Crystal  Symmetry  System  Theory  Remark  Result  experimental value
cubic AuBa2  Fm-3m  -  r2SCAN meta-GGA  -  lattice constant a 7.930 Å; density 6.281 g/cm³; mean distance to the nearest neighbour 3.434 Å  -
trigonal WMoLiCs3O8  P3m1  -  AM05  -  calculated smallest direct gap 4.442 eV  -
trigonal W2GaAlSc2O12  P-3  -  N12  -  volume 10 Å³ per atom  -
hexagonal Al2Pt3La  P6/mmm  -  DFT (PBEsol)  doubtful  density of states within about 0.4 eV of the Fermi level 0.423 states/eV per atom  -
Ga3AlAs2P2  Cmm2  -  MS1  -  calculated band gap 1.6 eV  -
CaAu2Si2  I4/mmm  -  DFT (PBEsol)  -  resistivity times mean free path, ρλ (along c) 12.58 10⁻¹⁶ Ω m²  -
SrGa2Te4  Cccm  -  DD-PBE0  -  calculated smallest direct gap 1.283 eV  SrGa2Te4 (I4/mcm): band gap = 0.93 eV (powder, 295 K, diffuse reflectance)
In2B2P3Sb  R3m  -  DFT (PBEsol)  without LO-TO splitting  top optical phonon 731 cm⁻¹  -
tetragonal In4GeSb2Te  I-42m  -  DFT (PBEsol)  without LO-TO splitting  top optical phonon 224 cm⁻¹  -
monoclinic TiTaSi4  Cm  -  r2SCAN meta-GGA  -  density of states within about 0.2 eV of the Fermi level 0.403 states/eV per atom; Drude plasma energy (mean over directions) 4.045 eV; resistivity times mean free path, ρλ (mean over directions) 15.89 10⁻¹⁶ Ω m²  -
orthorhombic W3TaCN3  Pmm2  -  HSE06 hybrid DFT  -  volume 10 Å³ per atom  -
tetragonal CrTa3  P4/mmm  under biaxial strain of -2% in the (100) plane  r²SCAN+SOC  -  density of states within about 0.2 eV of the Fermi level 1.142 states/eV per atom; mean Fermi velocity 4.475 10⁵ m/s; energy relative to the unstrained cell 9.289 meV/atom; mean in-plane stress, positive in tension -5.009 GPa  -
monoclinic BeMg2S3  Cc  -  r2SCAN meta-GGA  -  energy of formation -1.5 eV per atom  -
tetragonal Ga2ZrMg  P4/mmm  -  DFT (PBEsol)  -  density of states within about 0.2 eV of the Fermi level 0.308 states/eV per atom; mean Fermi velocity 7.070 10⁵ m/s; shear modulus (Hill average) 64.13 GPa; Young's modulus (Hill average) 156.5 GPa; elastic constant C11 166.1 GPa; elastic constant C12 41.53 GPa  -
NbRh  P4/mmm  -0.8% biaxial strain in the (100) plane  SevenNet-l3i5 (machine-learned potential)  without LO-TO splitting  top optical phonon 165 cm⁻¹  -
triclinic CuGeF6  P-1  under biaxial strain of -1.5% in the (001) plane  MS-B86bl  -  largest spin moment on one atom 0.807 μB  -
hexagonal Ru5W  P-62m  -  DFT (PBEsol)  -  lowest optical phonon at the zone centre (negative if imaginary) 144.0 cm⁻¹; resistivity from phonons at 300 K (in the basal plane) 14.35 μΩ cm; resistivity from phonons at 300 K (along c) 16.33 μΩ cm; electron-phonon coupling constant λ 0.417; electrons' mean free path at 300 K 6.309 nm  -
ScGaZnO4  R3m  +1.5% biaxial strain in the (0001) plane  DFT (PBEsol)  -  energy relative to the unstrained cell 4.431 meV/atom; mean in-plane stress, positive in tension 4.106 GPa  -
hexagonal MoZrHfN3  P-6m2  -  vdW-DF3-opt1  doubtful: it includes the strain energy of another functional's geometry  energy of formation -1.4 eV per atom  -
tetragonal ZnAu2Zr  P4/mmm  -  r2SCAN meta-GGA  -  resistivity times mean free path, ρλ (along c) 15.93 10⁻¹⁶ Ω m²  -
tetragonal ZnNbTiHf  P4mm  -  HSE06 hybrid DFT  -  energy of formation 0.0 eV per atom  -
Li2TlAsSe4  I-42m  on the lattice of Li2TlAsS4  MVS  -  calculated band gap 0.7 eV  -
hexagonal CuScSi  P63/mmc  under biaxial strain of -0.8% in the (0001) plane  r²SCAN-L  -  density of states within about 0.2 eV of the Fermi level 0.419 states/eV per atom; energy relative to the unstrained cell 1.180 meV/atom; mean in-plane stress, positive in tension -1.873 GPa  -
rhombohedral Mo4Ti  R-3m  -  HSE06 hybrid DFT  -  energy of formation -0.1 eV per atom  -